- CuAu-ordered Ga2PAs, N_P, doped with 25% nitrogen: DFT (PBEsol) unit-cell parameter a 3.842 Å, cell length c 5.444 Å, mean distance between the dopant and its 4 nearest neighbours 2.098 Å, atomic volume change ΔΩ/Ω_0 -5.936 %
- gahnite (zinc aluminate): DFT (PBEsol) unit-cell parameter a 8.098 Å; vs measured: a = 8.099 Å (spinel)
- Hf2Zr2S3Se5 [P3m1], Cl substituting for Se (site 5 of 5), 20% Cl: PBE+D3(BJ) unit-cell parameter a 3.646 Å, cell length c 23.84 Å, mean distance between the dopant and its 3 nearest neighbours 2.655 Å, atomic volume change ΔΩ/Ω_0 -1.843 %
- MgCu2-type BaPd2: r2SCAN meta-GGA unit-cell parameter a 8.019 Å; vs measured: a = 7.953 Å (C15 Cu2Mg type)
- C-type lanthanum(III) oxide: DFT (PBE) unit-cell parameter a 11.40 Å; vs measured: a = 11.38 Å (bixbyite type)
- In2SeS [P2_1/m, #11]: PBE+D3(BJ) unit-cell parameter a 4.404 Å, b-axis length 4.045 Å, cell length c 10.97 Å, ρ 5.791 g/cc, mean distance to the closest neighbouring atom 2.617 Å, conventional unit cell angle β 91.11 degrees
- ZnFeTe2 [P-3m1]: DFT (PBEsol) unit-cell parameter a 4.164 Å, cell length c 5.126 Å, ρ 8.122 g/cc, mean distance to the closest neighbouring atom 2.598 Å, shortest interatomic distance 2.563 Å
- Al4PAs2Sb [P-42m, #111]: r2SCAN meta-GGA unit-cell parameter a 5.754 Å, cell length c 5.748 Å
- ZrPtSi [Pnma, #62]: DFT (PBEsol) unit-cell parameter a 6.578 Å, b-axis length 3.883 Å, cell length c 7.530 Å, ρ 10.86 g/cc, mean distance to the closest neighbouring atom 2.561 Å, shortest interatomic distance 2.468 Å; vs measured: a = 6.597, b = 3.902, c = 7.54 Å (295 K, diffraction, on the paper's own axes)
- Ir3In [Pm-3m, #221]: r2SCAN meta-GGA unit-cell parameter a 3.961 Å
- Heusler LiAg2In [Fm-3m, #225]: DFT (PBE) unit-cell parameter a 6.636 Å; vs measured: a = 6.57 Å (290 K, X-ray powder diffraction)
- NbWC2 [P-6m2], Se substituting for C (next to 3 Nb and 3 W), 1 in 16: r2SCAN meta-GGA unit-cell parameter a 3.137 Å, cell length c 10.78 Å, mean distance between the dopant and its 6 nearest neighbours 2.512 Å, atomic volume change ΔΩ/Ω_0 4.325 %